Simulation summary

According to MACE-MPA-0 (machine-learned potential), IrCo3Si4 [R3] ((0001)-plane biaxial strain: -3%) has an E(ε) − E(0) of 29.42 meV/atom and a mean in-plane normal stress in the tension-positive convention of -14.31 GPa.
According to TPSS, an isolated sheet of Sn3MgO4 (+1.5% equibiaxial in-plane strain) (remark: doubtful) has an ionization energy of 4.66 eV.
At the PBE level, AuNiSn2 [P-6m2] shows a density ρ of 10.04 g cm⁻³, an average nearest-neighbour interatomic distance of 2.642 Å, a unit-cell edge length a of 4.158 Å, a c-axis lattice parameter of 10.89 Å and an average Ni-site bond length (8 nearest neighbors) of 2.648 Å.
According to optB86b-vdW, an isolated sheet of BiSbSeTe2 (remark: doubtful) has an electron affinity (EA) of 4.66 eV.
According to r²SCAN, Na2CoVF7 [C2/m] has a net magnetic moment μ of 0.27 μB/atom.
According to PBE, ordered GeS0.5Se1.5 [C2] (+0.8% uniaxial deformation along [001]) has an E(ε) − E(0) of 0.116 meV/atom and an axial stress under uniaxial loading (tensile positive) of 0.164 GPa.
According to MACE-MPA-0+D3(BJ) (machine-learned potential), Bi3SbTe6 [Pm] has a volume per atom of 33.3 Å³/atom.
According to PBEsol, W3Nb2 [I4/mmm] (using the W3Mo2 cell parameters) has a ρλ figure of merit for c-axis transport of 8.462 10⁻¹⁶ Ω m².
According to HSE06@PBE, an isolated sheet of ordered W0.5Mo0.5O3 has a computed band gap of 2.85 eV.
According to HSE06@PBE, NaMgBO3 [C2/c] (-0.5% uniaxial strain along [100]) has a computed band gap of 5.38 eV.
At the GFN1-xTB (tight binding) level, hexagonal-diamond Ge [P63/mmc] (+0.75% biaxial strain in the (0001) plane) (remark: without LO-TO splitting) shows an ω_max(Γ) of 228 1/cm. In the lab, unstrained Ge (4-layer polytype, P63/mmc) shows a highest zone-centre phonon of 299 cm⁻¹ (powder, Raman).
At the r²SCAN level, Pd6Ge2Si [P-6] ((0001)-plane biaxial strain: +1%) shows a DOS near EF (about ±0.2 eV) of 0.207 states/eV per atom.
According to PBE, ordered Ge0.5Si0.5O2 [Cmmm] (-2% uniaxial deformation along [001]) has a computed band gap of 3.16 eV.
According to PBE, MgCd2SSe2 [P-3m1] has an E_f of -0.72 eV atom⁻¹.
At the PBEsol level, AuCuSn2 [P3m1] (-2% uniaxial deformation along [0001]) (remark: doubtful) shows an E(ε) − E(0) of 4.276 meV/atom and an axial stress under uniaxial loading (tensile positive) of -3.364 GPa.
At the PBE+D3(BJ) level, In6AlAs4Sb3 [Imm2] (+0.5% biaxial strain in the (001) plane) shows a volume per atom of 30.8 Å³/atom.
At the BLYP level, TaSn [P-3m1] (remark: doubtful) shows a DOS near EF (about ±0.2 eV) of 0.642 states/eV per atom.
According to PBEsol, cubic SrVO3 [Pm-3m] (+1% biaxial strain in the (111) plane) has a DOS near EF (about ±0.2 eV) of 0.317 states/eV per atom, a highest spin moment of any atom of 0.000 μ_B, an E(ε) − E(0) of 2.644 meV/atom, a mean in-plane normal stress in the tension-positive convention of 3.892 GPa and a spin polarisation near the Fermi level of 4.14 %.
At the PBEsol level, MgCd2ZnS4 [Pm] shows an effective mass of electrons of 0.17 m₀.
According to PBE, NiAu2Cu [C2/m] (under 3 GPa) has a computed band gap of 0.00 eV.
At the PBE level, Nd3Ni6Si2 [Im-3m] shows a unit-cell edge length a of 8.930 Å.
According to optB88-vdW, AuBS2 [Pmc21] has a volume per atom of 20.3 Å³/atom.
According to rVV10, GeBi2S2Te2 [R3m] (under 0.5 GPa) has a volume per atom of 28.6 Å³/atom.
At the PBE level, Y3Sc2In3N8 [Pm] (+1.5% uniaxial deformation along [010]) shows a longest center-to-vertex distance in the Sc coordination polyhedron of 2.206 Å and a mean ε_trans of -0.839 %.